GaMg$_{3}$Ba$_{2}$ [R$\bar{3}$m] | DFT (LDA) | volume 28.3 Å3/atom
N$_{3}$Cl [Cmc2$_{1}$] | DFT (LDA) | volume 14.8 Å3/atom
L12 InPt$_{3}$ [Pm$\bar{3}$m], biaxially strained by +1.6% in the (111) plane | PET-OMAD-S (machine-learned potential) | volume 16.2 Å3/atom [experimental value: unstrained InPt3 (Pm-3m): volume 15.86 Å³/atom (diffraction)]
ThCr2Si2-type SrCo2Si2 [I4/mmm], -1% biaxial strain in the (001) plane | DFT-PBEsol | volume 15.8 Å3/atom
hcp Mg [P63/mmc], -3.6% uniaxial strain along [11-20] | CHGNet 0.3.0 (machine-learned potential) | volume 22.6 Å3/atom [experimental value: unstrained Mg (P63/mmc): volume 23.79 Å³/atom (diffraction)]
Hg5ZnSe2Te4 [P3m1] | DFT (LDA) | volume 30.9 Å3/atom
GaLiS$_{2}$ [I$\bar{4}$2d] | PET-MAD-S 1.6 (machine-learned potential) | volume 20.0 Å3/atom [experimental value: GaLiS2 (Pna21): volume 20.01 Å³/atom (diffraction)]
AlGa$_{2}$BN$_{4}$ [R3m] | DFT (r2SCAN) | volume 9.8 Å3/atom
AlGa$_{2}$In$_{2}$Sb$_{5}$ [R3m] | PET-OMAD-S (machine-learned potential) | volume 31.0 Å3/atom
half-Heusler PdZrGe | DFT-PBEsol | volume 18.8 Å3/atom
Au$_{4}$AgCa$_{2}$Sb$_{3}$ [P$\bar{4}$m2] | PET-MAD-S 1.6 (machine-learned potential) | volume 23.8 Å3/atom
WSi$_{2}$ [Fmmm] | PET-OMAD-S (machine-learned potential) | volume 13.4 Å3/atom [experimental value: WSi2 (I4/mmm): volume 13.48 Å³/atom (diffraction)]
Cu$_{4}$Ti$_{3}$ [I4/mmm], under uniaxial strain of -0.5% in the [001] direction | hybrid DFT (HSE06) | volume 13.9 Å3/atom [experimental value: unstrained Cu4Ti3 (I4/mmm): volume 13.86 Å³/atom (diffraction)]
Pb$_{2}$SSe [C2/m] | DFT (LDA) | volume 25.8 Å3/atom
Sn$_{2}$Ge$_{7}$Si [Imm2] | DFT (r2SCAN) | volume 24.8 Å3/atom
AlB$_{2}$ [P6/mmm] | hybrid DFT (HSE06) | volume 8.5 Å3/atom